Calculations on HfNbTaTiC4 [P-1] (-1.6% biaxial strain in the (100) plane) with DFT (PBEsol) yield a cell volume per atom of 10.8 A^3/atom. Calculations on Ni2PdAl [#123] with DFT (PBEsol) yield a cell volume per atom of 12.1 A^3/atom. With DFT (r2SCAN), we obtain for Sc3Ni2Ag [#123] a cell volume per atom of 17.0 A^3/atom. Calculations on Pd9InSn2 [#123] with DFT (r2SCAN) yield a cell volume per atom of 16.1 A^3/atom. Calculations on WIr3Co2 [#12] (-2.25% uniaxial strain along [001]) with MACE-MPA-0 (machine-learned potential) yield a cell volume per atom of 13.6 A^3/atom. Calculations on Hg5S3Se2 [Cm] (+0.8% uniaxial strain along [010]) with vdW-DF-C09 yield a cell volume per atom of 27.6 A^3/atom. With MACE-MPA-0 (machine-learned potential), we obtain for Hf3AuCu2Zn3 [#189] (remark: doubtful: it relaxed to a cell whose proportions differ from the given one's by over 8%) a cell volume per atom of 16.8 A^3/atom. Calculations on β1-Cu3Al (+0.5% uniaxial strain along [111]) with DFT (r2SCAN) yield a cell volume per atom of 12.1 A^3/atom. Calculations on Ag2GeS3 [#44] with SevenNet-l3i5 (machine-learned potential) yield a cell volume per atom of 23.1 A^3/atom. When Ag2GeS3 (Cmc21) is measured, the volume is 22.06 Å³/atom (diffraction). With PET-OMat-S (machine-learned potential), we obtain for Ba2IrPtIn4 [#38] (+2% uniaxial strain along [010]) a cell volume per atom of 27.5 A^3/atom. Calculations on okayamalite (Ca2B2SiO7) with DFT (r2SCAN) yield a cell volume per atom of 10.2 A^3/atom. When Ca2B2SiO7 (P-421m) is measured, the volume is 10.19 Å³/atom (diffraction). Calculations on TiIr [P4/mmm] (-0.8% uniaxial strain along [001]) with WC yield a cell volume per atom of 14.7 A^3/atom. Experimentally, unstrained TiIr (P4/mmm) has a volume of 14.74 Å³/atom (diffraction).